At the hybrid DFT (HSE06) level, Ba substituting for Na in NaC (space group Immm) (1 in 16) (remark: doubtful: the moment doesn't fit the electron count, so bands are partly filled on this k-mesh) shows a calculated largest gap near EF of 3.901 eV, a calculated gap between the highest occupied and lowest unoccupied levels of 0.000 eV, a total spin magnetic moment of the cell of 0.750 μ_B and a largest single-site spin moment (m_max) of 0.060 μ_B.
At the hybrid DFT (HSE06) level, Pb substituting for Sn in Zn2Sn2AsSb3 (space group C2) (1 in 8) (remark: doubtful: the k-points may have missed a band edge, or a crossing of bands) shows a calculated largest gap near EF of 0.313 eV and a calculated gap between the highest occupied and lowest unoccupied levels of 0.313 eV.
According to RS-DDH, Se-site Sb (site 1 of 3) in PdGeSe₃ (space group C2/m, monoclinic) (substituted fraction x = 1/18) has a calculated largest gap near EF of 0.843 eV, a calculated gap between the highest occupied and lowest unoccupied levels of 0.843 eV, a total spin magnetic moment of the cell of 1 μ_B and a largest single-site spin moment (m_max) of 0.331 μ_B.
At the hybrid DFT (HSE06) level, Mg-site Cu (site 1 of 2) in β-magnesium molybdate (space group C2/m, monoclinic) (substituted fraction x = 1/4) (remark: doubtful) shows a calculated largest gap near EF of 3.521 eV. In the lab, MgMoO4 (C2/m) shows an optical gap of 4.97 eV (the energy at which the edge's Urbach tails converge, from 100 to 500 K, by optical absorption, on a single crystal).
According to hybrid DFT (HSE06), Sb substituting for Sn in PbSnO3 (space group R-3) (1 in 8) has a calculated largest gap near EF of 3.793 eV and a calculated gap between the highest occupied and lowest unoccupied levels of 0.000 eV. When undoped PbSnO3 (Fd-3m) is measured, the band gap is 2.8 eV (powder, UV-vis diffuse reflectance).
At the DD-RSH-CAM level, Te substituting for S in Y2SSe2 (space group Cmcm) (1 in 6) shows a calculated largest gap near EF of 1.349 eV and a calculated gap between the highest occupied and lowest unoccupied levels of 1.349 eV.
According to TASK, Mg substituting for In in In2AlSb3 (space group Cm) (1 in 10) has a calculated largest gap near EF of 1.200 eV and a calculated gap between the highest occupied and lowest unoccupied levels of 0.000 eV.
At the DFT (r2SCAN) level, a neutral missing N atom (3-fold site) in AlB₄N₅ (space group I4̄, tetragonal) (30-atom simulation cell) shows a calculated largest gap near EF of 2.029 eV and a calculated gap between the highest occupied and lowest unoccupied levels of 1.093 eV.